compound	symmetry	functional	remark	static permittivity	measured
Ca2 In1 Nb1 O6	P2_1/c	RPBE	-	39	Ca(In0.5Nb0.5)O3 (alloy, perovskite): static permittivity = 30 (ceramic, microwave frequency)
scheelite SrWO4	I4_1/a	PBE+D3	-	9	static permittivity = 8.6 (powder, microwave permittivity measurement)
Ca2Mg5Si8O22(OH)2	C2/m	GGA-PBE	-	7	static permittivity = 7.6 (tremolite)
zinc-blende CuCl	F-43m	GGA-PBEsol	-	8	static permittivity = 9.8
3C-SiC	-	r2SCAN meta-GGA	-	10	static permittivity = 9.7 (3C, 300 K)
Ba2GdNbO6 double perovskite	I4/m	DFT-LDA	-	45	static permittivity = 40 (Hakki-Coleman resonator)
thortveitite-type Mn2P2O7	-	HSE06 hybrid DFT	-	9	static permittivity = 7.34 (powder, microwave dielectric measurement)
ZnMoO4	P-1	r2SCAN0	-	8	static permittivity = 8.67 (ceramic, microwave frequency)
ferroelectric LiNbO3	-	r2SCAN+rVV10	-	34	static permittivity = 28 (single crystal, 298 K, component along modulating field)
Ga3 O14 Si2 Sr3 Ta1	P321	HSE06+D3	-	14	static permittivity = 11.8 (langasite type, single crystal, along a, 298 K)
columbite CaNb2O6	-	PBE0	-	19	static permittivity = 22.8 (298 K, component 11, at 5-500 kHz)
cubic BaF2	Fm-3m	HSE06+D3	-	8	static permittivity = 7.33 (fluorite)
CdCl2-type NiCl2	R-3m	GGA-PBEsol	-	6	-
K2 Mo2 O7	P-1	revPBE	it relaxed far from the starting structure	11	static permittivity = 7.5 (triclinic, ceramic, microwave frequency, sintered at 460 °C)
malayaite (CaSnSiO5)	-	GGA-PBE	-	20	static permittivity = 11.4 (polycrystal, microwave dielectric measurement)
rock-salt RbCl	Fm-3m	HSE06+D3	-	5	static permittivity = 5.2 (NaCl type)